Simulation summary

Q: What does DFT-r2SCAN give for Ba2AgCuTe2F2 (space group P-4m2)?
A: The theoretical electronic band gap is 1.77 eV.

Task: estimate the DFT-r2SCAN result for FeTi3S6 (space group P-31c).
Answer: theoretical electronic band gap 0.00 eV

Task: estimate the DFT-r2SCAN result for YVO2(SeO3)2 (space group Aem2).
Answer: theoretical electronic band gap 1.47 eV
Measurements on YVO2(SeO3)2 (Aem2) find a band gap of 2.7 eV (powder, UV-vis diffuse reflectance).

Q: What does DFT-r2SCAN give for Sr2PtHfO6 (space group C2/m)?
A: The theoretical electronic band gap is 2.18 eV.

Q: What does r2SCAN+rVV10 give for SrCa2As2 (space group P-3m1)?
A: The theoretical electronic band gap is 1.85 eV.

Task: estimate the DFT-r2SCAN result for cubic perovskite CsYbF3 (space group Pm-3m).
Answer: theoretical electronic band gap 0.00 eV

Task: estimate the r2SCAN+rVV10 result for CdZnTe2 (space group Cm).
Answer: theoretical electronic band gap 1.41 eV

Task: estimate the DFT-r2SCAN result for AgRuO4 (space group I41/a).
Answer: theoretical electronic band gap 0.00 eV

Task: estimate the DFT-r2SCAN result for SrPt4P6 (space group C2/c).
Answer: theoretical electronic band gap 0.53 eV

Task: estimate the DFT-r2SCAN result for CsNdO2 (space group P6_3/mmc) (remark: 4f levels left out).
Answer: theoretical electronic band gap 3.36 eV

Q: What does r2SCAN+rVV10 give for TlBaAsS4 (space group P2_1/m)?
A: The theoretical electronic band gap is 1.88 eV.

Task: estimate the r2SCAN+U result for AgNiPd2O6 (space group C2/m).
Answer: theoretical electronic band gap 0.00 eV

Task: estimate the r2SCAN+rVV10 result for Ba2Cu2HfSe5 (space group C2/m).
Answer: theoretical electronic band gap 0.21 eV

Task: estimate the DFT-r2SCAN result for Cs2Th(AsO4)2 (space group I4_1/amd).
Answer: theoretical electronic band gap 4.36 eV

Task: estimate the DFT-r2SCAN result for Sc2TeSe (space group R3m).
Answer: theoretical electronic band gap 0.00 eV

Task: estimate the r2SCAN+U result for YVO3 (space group C2/c).
Answer: theoretical electronic band gap 1.28 eV
Experiment gives YVO3 (orthorhombic perovskite, G-type spin and C-type orbital order, Pnma) a band gap of 1.5 eV (single crystal, 10 K, reflectivity with Kramers-Kronig analysis).